DFT results

hybrid DFT (HSE06) gives In3Al4P4As3 (R3m, rhombohedral) (P = 3 GPa) a calculated direct gap E_g,dir of 1.779 eV.

SOGGA predicts that ZrRh2Ga (Fm-3m, cubic) has a volume of 15.2 Å3/atom.

MACE-MPA-0+D3(BJ) (machine-learned potential) predicts that HfZrMoTiO8 (P222, orthorhombic) has a volume of 10.9 Å3/atom.

r²SCAN+D3(BJ) predicts that Sb4Te3 (R-3m, rhombohedral) has a volume of 32.0 Å3/atom. As measured, it has a volume of 31.50 Å³/atom (293 K, diffraction).